Computed values

DFT-PBEsol run on cubic MnPtSb (manganese platinum antimonide) (#216) finished: incompressibility = 130 GPa
r²SCAN+rVV10 run on β-nickel monoaluminide finished: incompressibility = 178 GPa; vs observed: bulk modulus 158 GPa
PET-OMat-S (machine-learned potential) run on Fe5W3 (Im-3m) finished: incompressibility = 213 GPa
DFT-PBEsol run on antifluorite magnesium germanide, constrained to the Mg₂Si lattice finished: incompressibility = 57 GPa; vs observed: unstrained Mg2Ge (Fm-3m): bulk modulus 54.6 GPa (Voigt average from measured stiffnesses)